[GGA-PBEsol] IrO2 in P42/mnm, (001) surface, 7.9 Å film: work function = 5.06 eV
[GGA-PBEsol] Li3Si2 in P4/mbm (remark: doubtful): formation energy = -0.19 eV/atom
[HSEsol] ordered HgS0.5Se0.5 in P3m1, (11-20) surface plane, 8.7 Å film: electron affinity = 4.68 eV
[PBE+D3(BJ)] ceria (CeO2) in Fm-3m, (111) surface, 9.5 Å film: ionization potential = 6.31 eV [experimental value: CeO2 (Fm-3m): ionisation energy 7.7 eV (film, (111) face, photoelectron spectroscopy)]
[r²SCAN] In2GaAl3Sb2As4 in Cm: hole mass (harmonic mean over directions) = 0.148 m_e, energy of mixing from In2GaAl3Sb6 and In2GaAl3As6 in the Cm structure = 13.21 meV/atom
[GGA-PBEsol] Zr2N in P4_2/mnm, Va_N[0] center, 24-atom cell: mean outward shift of the defect site's first shell of neighbours = 0.048 Å, largest shift of a host atom = 0.081 Å
[r2SCAN+D4] BiSb3Se3Te3 in Cm: calculated widest gap near the Fermi level = 0.336 eV, calculated gap between filled and empty levels = 0.336 eV
[GGA-PBEsol] ordered Si0.5Sn0.5 in R-3m (remark: doubtful): density of states within about 0.4 eV of the Fermi level = 0.251 states/eV per atom
[LAK] ordered Ta1.5Nb0.5O5 in Pm (remark: doubtful: it includes the strain energy of another functional's geometry): formation energy = -3.02 eV/atom
[GGA-PBEsol] CaZn2Sb2 in P-3m1, (11-20) surface plane, 6.6 Å film: surface energy = 0.58 J/m2
[GGA-PBE] Zr3CN2 in P-1, Va_N[0] center (site 3 of 3), 24-atom cell: mean outward shift of the defect site's first shell of neighbours = 0.059 Å, largest shift of a host atom = 0.066 Å
[GGA-PBE] FeNi2Zn in Pmmm, (110) surface, 4.1 Å film: magnetic moment = 0.97 μB/atom
[rSCAN] ScInAlN3 in P-3m1: calculated widest gap near the Fermi level = 2.098 eV, calculated gap between filled and empty levels = 2.098 eV
[HSE] MoSeTe in P-6m2: calculated widest gap near the Fermi level = 0.941 eV, calculated gap between filled and empty levels = 0.941 eV
[PBE+rVV10L] PtAl, (110) film, about 13 Å thick: density of states within about 0.2 eV of the Fermi level = 0.357 states/eV per atom
[r²SCAN] TaAsO5 in C2/c (remark: doubtful): hole mass (harmonic mean over directions) = 3.151 m_e
[GGA-PBEsol] CSi7 in Cm, (0 1 0) surface plane, 5.4 Å film: surface energy = 1.24 J/m2
[GGA-PBE] IrCo3 in Cmc21: volume = 12.0 Å³/atom
[MACE-MPA-0 (machine-learned potential)] Nb2CAs MAX phase in P6_3/mmc, H_i[0] center, 32-atom cell, from the pure elements: formation energy = 0.55 eV
[r²SCAN] ordered Ge0.5Si0.5O2 in P-42_1m, (1 0 0) surface plane, 6.5 Å film: calculated band gap = 3.52 eV
[GGA-PBEsol] ordered Sn0.1Ge0.9 in R3m, Ga_Sn center, 1 in 4: density of states within about 0.4 eV of the Fermi level = 0.088 states/eV per atom
[HSE03] ordered GeS0.25Se0.75, I_S center in a sheet, 1 in 4 (remark: doubtful: the step to a band edge, which was taken from another method's bands, may not hold here): calculated gap between filled and empty levels = 0.000 eV
[GGA-PBEsol] LaMn2Ge2 in I4/mmm, (1 0 1) surface plane, 11.4 Å film: density of states within about 0.2 eV of the Fermi level = 0.805 states/eV per atom, spin polarisation near the Fermi level = -23.26 %, largest spin moment on one atom = 3.214 μB
[r2SCAN+rVV10] corundum-type lutetium(III) sulfide, (0001) surface plane, 12.0 Å film (remark: doubtful: it includes the strain energy of another functional's geometry): surface energy = 0.48 J/m2